Simulation summary

formula & space group & case & method & remark & result & lab value \\
\hline
dysprosium titanium niobium oxide DyTiNbO6 & No. 14 & - & r²SCAN & 4f moments left out & net magnetic moment 0.0 μB/atom & - \\
strontium lanthanum aluminum oxide SrLa2Al2O7 & No. 107 & temperature: 300 & r²SCAN & - & lattice thermal conductivity along c at 300 K by the Boltzmann equation in r2SCAN 5.27 W/(m K) & - \\
scandium platinum arsenide ScPtAs & No. 216 & (110) slab & r²SCAN & - & work function 3.8 eV & - \\
Li-Co-Ga compound Li2CoGa & No. 119 & - & r²SCAN & - & shear modulus 38 GPa; Young's modulus 95 GPa & - \\
zinc platinum oxide Zn2PtO3 & No. 115 & - & r²SCAN & - & bulk modulus 168 GPa & - \\
Sn4O7F & No. 44 & - & r²SCAN & - & volume 13 Å³/atom & - \\
MoZn3 & Pm-3m & - & PBEsol & - & formation energy -0.1 eV/atom & - \\
Lu3Sc2Al3O12 & Ia-3d & - & r²SCAN & - & net magnetic moment 0.0 μB/atom & - \\
barium magnesium lead antimonide Ba2Mg3PbSb3 & No. 164 & - & HSE06 with spin-orbit coupling & - & band gap by HSE06 with spin-orbit coupling 0.13 eV & - \\
hafnium tin oxide Hf7Sn3O20 & No. 13 & - & HSE06 & - & calculated least direct gap 5.77 eV; density 8.77 g/cm³; energy above competing phases 25 meV/atom & - \\
cesium copper oxide CsCuO & No. 139 & temperature: 300 & HSE06 & - & lattice thermal conductivity in its best direction at 300 K by the Boltzmann equation in HSE06 0.88 W/(m K); mean lattice thermal conductivity with one isotope of each element at 300 K by the Boltzmann equation in HSE06 0.87 W/(m K); share of the heat-carrying phonons' scattering that is by four-phonon collisions at 300 K by the Boltzmann equation in HSE06 14.9 %; free path beyond which half of the heat is carried at 300 K by the Boltzmann equation in HSE06 9.0 nm; lattice thermal conductivity along a at 300 K by the Boltzmann equation in HSE06 0.86 W/(m K); lattice thermal conductivity along b at 300 K by the Boltzmann equation in HSE06 0.86 W/(m K) & - \\
Ba16ScGa7Nb8O48 & No. 225 & - & r²SCAN & - & formation energy -3.0 eV/atom & - \\
Ta3B2 & P4/mbm & - & r²SCAN, from the Fermi surface & - & mean plasma frequency 4.74 eV & - \\
InAlSe3 & Cmc21 & - & r²SCAN, static, by perturbation theory & - & powder-averaged static d 14.55 pm/V; largest static d for like polarisations 21.86 pm/V & - \\
Ac4GeS3 & No. 139 & - & r²SCAN & - & calculated band gap 0.0 eV & - \\
barium iron sulfide BaFe2S3 & No. 26 & - & r²SCAN & - & calculated band gap 1.1 eV & BaFe2S3 (Cmcm): band gap = 0.16 eV (Arrhenius fit of resistivity) \\
magnesium tungsten oxide MgW6O12 & No. 146 & - & PBEsol & - & bulk modulus 122 GPa & - \\
potassium cuprate(III) & No. 47 & temperature: 300 & r²SCAN+U & - & lattice thermal conductivity in its best direction at 300 K by the Boltzmann equation in r2SCAN+U 30.62 W/(m K); mean lattice thermal conductivity with one isotope of each element at 300 K by the Boltzmann equation in r2SCAN+U 13.26 W/(m K); share of the heat-carrying phonons' scattering that is by four-phonon collisions at 300 K by the Boltzmann equation in r2SCAN+U 15.8 %; free path beyond which half of the heat is carried at 300 K by the Boltzmann equation in r2SCAN+U 11.3 nm; lattice thermal conductivity along a at 300 K by the Boltzmann equation in r2SCAN+U 30.62 W/(m K); lattice thermal conductivity along b at 300 K by the Boltzmann equation in r2SCAN+U 3.59 W/(m K) & - \\
YMn2H & C2 & - & r²SCAN & - & calculated band gap 0.1 eV & - \\
titanium tantalum oxide TiTaO4 & No. 5 & - & r²SCAN+U & - & density 7.09 g/cm³ & - \\
scandium aluminum nitride ScAl20N19 & No. 156 & - & r²SCAN & - & calculated band gap 0.0 eV & - \\
manganese iron bismuth antimonide Mn5FeBi3Sb3 & No. 146 & - & r²SCAN & - & net magnetic moment 1.8 μB/atom & - \\
YSc2Zr2N5 & C2/m & - & linear response in r²SCAN & - & electron-phonon coupling λ 0.42 & - \\
Mg-Rh-In compound MgRhIn & No. 189 & (30-32) slab & r²SCAN & - & work function 4.1 eV & - \\
bismuth titanium fluoride BiTiF7 & No. 4 & - & r²SCAN & - & volume 15 Å³/atom & - \\
NaIrSe2 & Fd-3m & - & r²SCAN+rVV10 & - & shear modulus 43 GPa; Young's modulus 109 GPa & - \\
yttrium zirconium oxide Y4Zr3O12 & No. 2 & - & r²SCAN & - & formation energy -3.9 eV/atom & - \\
Pd-Ag-Au compound PdAgAu & No. 65 & spin-orbit: if heavy & the bands' velocities (r²SCAN, with PBEsol's spin-orbit correction) & - & plasma energy in r2SCAN 5.78 eV & - \\
HfZrCu2 & P4mm & - & HSE06 & - & bulk modulus in HSE06 122 GPa; shear modulus in HSE06 56 GPa; Young's modulus in HSE06 146 GPa & - \\
Cd2SbAs & P21/c & temperature: 600, bands: hse06, carriers: holes, doping: 19 & strained cells' levels (r²SCAN, without spin-orbit coupling) & - & holes' deformation potential 1.5 eV & - \\
MgAl2GeN4 & Pmn21 & temperature: 300 & Boltzmann equation in r²SCAN+rVV10 & - & mean lattice thermal conductivity at 300 K by the Boltzmann equation in r2SCAN 90.10 W/(m K); lattice thermal conductivity in r2SCAN with dispersion forces at 300 K in the worst direction 84.8 W/(m K); ratio of the best direction's lattice thermal conductivity to the worst's at 300 K by the Boltzmann equation in r2SCAN 1.10; mean width of the phonons, as a share of their frequency, at 300 K by the Boltzmann equation in r2SCAN 0.29 %; share of the lattice thermal conductivity that is tunnelling between modes at 300 K by the Boltzmann equation in r2SCAN 0.23 % & - \\
ZnGe5As2 & P-4m2 & - & r²SCANh & - & volume 23 Å³/atom & - \\